First-principles data

We ran HSE on the neutral point defect Hf<sub>Ir</sub> (11-fold site) in HfIr<sub>6</sub>Si<sub>4</sub> (P-6m2) (33-atom cell) and found that its density of states within about 0.4 eV of the Fermi energy is 0.246 states/eV per atom.

When a (11-20)-oriented V<sub>2</sub>CS surface (R-3m) (9.1 Å film) is calculated with GGA-PBEsol, the density of states within about 0.2 eV of the Fermi energy is 0.852 states/eV per atom.

When Sr<sub>4</sub>SnPbS<sub>6</sub> (C2) is calculated with r²SCAN (remark: doubtful), the CBM effective mass is 0.66 mₑ.

We ran PET-OMAD-S (machine-learned potential) on SrAg<sub>2</sub>Te<sub>2</sub> (I4/mmm) (remark: without LO-TO splitting) and found that its maximum zone-center phonon frequency (no LO-TO splitting) is 126 cm^-1.

We ran GGA-PBEsol on the neutral point defect Al<sub>Cu</sub> in theta-Al<sub>2</sub>Cu (24-atom cell) and found that its density of states within about 0.4 eV of the Fermi energy is 0.312 states/eV per atom.

When the point defect Cd<sub>Ga</sub> in Zn<sub>2</sub>Ga (I4/mmm) (1 in 9) is calculated with r²SCAN, the a is 3.600 Å, the unit cell dimension c is 7.466 Å, the mean dopant–neighbour distance over the 10 closest atoms is 2.806 Å and the relative variation of the volume per atom is 0.867 %.

We ran WC on a neutral Ir vacancy in Ca2IrB (R3m) (28-atom cell) and found that its density of states within about 0.4 eV of the Fermi energy is 0.618 states/eV per atom.

We ran GGA-PBEsol on the point defect Ti<sub>Y</sub> (15-fold site) in Mn5Si3-type Y<sub>5</sub>Si<sub>3</sub> (1 in 20) and found that its substitution energy is 1.16 eV.

When Y<sub>3</sub>Zn<sub>2</sub>Si<sub>4</sub> (C2/m) is calculated with PET-OMat-S (machine-learned potential), the K<sub>0</sub> is 91 GPa.

We ran PBEsol+SOC on the neutral point defect V<sub>Ba</sub> (6-fold site) in 6H hexagonal perovskite Ba<sub>3</sub>SrTa<sub>2</sub>O<sub>9</sub> (30-atom cell) (remark: doubtful) and found that its total spin magnetic moment of the cell is 1.988 μB.

We ran TASK on Pd3AgAu4In4 (P3m1) and found that its calculated E<sub>g</sub> is 0.00 eV.

We ran SG4 on the neutral point defect La<sub>i</sub> in La<sub>2</sub>ZrPd<sub>9</sub> (P4/mmm) (24-atom cell) and found that its density of states within about 0.4 eV of the Fermi energy is 0.284 states/eV per atom.

We ran vdW-DF-C09 on delafossite copper gallium oxide and found that its calculated widest gap in the density of states around E<sub>F</sub> is 0.976 eV and its calculated energy gap between occupied and unoccupied states is 0.976 eV. As measured, CuGaO2 (R-3m) has a band gap of 2.55 eV (powder, optical absorption).

When Li substituting for Ag in AgIn (P6/mmm) (1 in 18) is calculated with HSE, the substitution energy is -0.52 eV.

When a (100)-oriented HfZr<sub>2</sub>CN<sub>2</sub> surface (I4/mmm) (9.7 Å film) is calculated with MS0 (remark: doubtful: it includes the strain energy of another functional's geometry), the γ<sub>surf</sub> is 3.03 J/m².

We ran DD-PBE0 on the point defect S<sub>O</sub> (6-fold site) in Cs<sub>2</sub>CaCd<sub>2</sub>O<sub>4</sub> (C2/m) (1 in 12) and found that its calculated widest gap in the density of states around E<sub>F</sub> is 3.445 eV and its calculated energy gap between occupied and unoccupied states is 3.445 eV.